According to HSE, Ba2CdN2 (#139) has a calculated energy gap of 1.13 eV.
At the r²SCAN+rVV10 level, P2S6Zn2 (#12) shows an interlayer sliding barrier of 1.16 meV Å⁻².
According to r²SCAN, IrNaSi (#129) has a formation energy from the elements of -0.56 eV atom⁻¹.
At the r²SCAN level, O12Sc6W (#148) shows a V/N of 11.3 Å³/atom. In experiments on it, the volume is 11.64 Å³/atom (diffraction).
At the r²SCAN level, BiRh2Te (#187) shows a magnetic moment of 0.00 Bohr magnetons per atom.
At the r²SCAN level, Be2Pd3Pr (#12) shows a V/N of 15.9 Å³/atom.
At the r²SCAN level, the CoLuSi(001) surface (#129) (remark: on (001), next to Lu, at a higher saddle than the lowest, with the bond at 1.19 Å) shows a N2 dissociation TS energy (r2SCAN) of -0.20 eV.
According to r²SCAN, CaGaGeN3 (#9) has a mass density of 4.81 g/cm³, a signed distance to the hull of all other phases (positive above) of 5 meV per atom and a crystal binding energy relative to isolated atoms of 4.61 eV atom⁻¹.
According to r²SCAN, the GeLu12O42SiZr10(010) surface (#8) has a surface energy of 1.36 J m⁻².
At the DD-RSH-CAM level, Al2BaGe2N6Sr (#26) shows a calculated band gap energy E_g from DD-RSH-CAM of 3.82 eV.
At the r²SCAN level, GeLaRh (#129) (spin-unpolarized) shows a mass density of 7.90 g/cm³, a crystal binding energy relative to isolated atoms of 5.35 eV atom⁻¹ and a density of states at the Fermi level of 0.518 per eV per atom.
At the r²SCAN+rVV10 level, AlTaMoO6 (Cmmm) shows a mass density of 7.04 g/cm³, a signed distance to the hull of all other phases (positive above) of 66 meV per atom and a crystal binding energy relative to isolated atoms of 6.74 eV atom⁻¹.
At the r²SCAN level, Ge6Ir8PbSi2Sr2Th (#99) shows a magnetic moment of 0.00 Bohr magnetons per atom.
At the r²SCAN level, the (10-12) surface of GaHf3N2 (P63/mmc) shows a surface energy of 1.95 J m⁻².
According to r²SCAN, a neutral O vacancy (V_O) in Al2Ir2La3O12Sr (#148) has a total magnetic moment change ΔM upon vacancy formation of -0.25 μB.
At the r²SCAN level, GdO28SbSn2V8 (#2) shows a formation energy from the elements of -2.40 eV atom⁻¹.
According to r²SCAN+rVV10, CsP2Si3 (#12) has a calculated energy gap of 0.74 eV.
At the r²SCAN level, O15Sr3Ta5 (#127) shows a calculated energy gap of 0.00 eV.
According to r²SCAN, O15Rb4U5 (#123) has a magnetic moment of 0.04 Bohr magnetons per atom.
According to r²SCAN, Cu3SnTl2 (#191) has a V/N of 19.9 Å³/atom.
According to HSE, CsIn2Te4 (#12) has a calculated direct band gap of 0.52 eV.
At the GGA-PBEsol level, NO4Sc4 (#166) shows a modulus of elasticity in shear of 84 GPa and a Young modulus of 217 GPa.
According to r²SCAN, the Co2FePt6(0001) surface (#162) has a surface energy of 0.99 J m⁻².
According to r²SCAN, SnSr4Te2 (#122) (spin-unpolarized) has a calculated energy gap of 1.28 eV.